{"formula": "antimony(III) telluride (Sb2Te3)", "sg": "R-3c, no. 167", "xc": "TM", "atomic volume [Å³/atom]": 35, "observed": "Sb2Te3 (R-3m): volume = 31.97 Å³/atom (302 K, diffraction)"}
{"formula": "ZrIr6Al", "sg": "P4/mmm, no. 123", "xc": "r2SCAN+SOC", "atomic volume [Å³/atom]": 15}